Within PBE+D3(BJ), Ruddlesden–Popper Sr3Co2O5Cl2 (uniaxial ε_[110] = +1.5%, ε⊥ = 0) (remark: doubtful) is found to have a magnetic moment per atom of 0.30 μB per atom.
Within r2SCAN, Ni3Fe in No. 225 is found to have a magnetic moment per atom of 1.20 μB per atom. Experimentally, Ni3Fe (Pm-3m) has a saturation moment per atom of 1.183 μB (magnetic induction).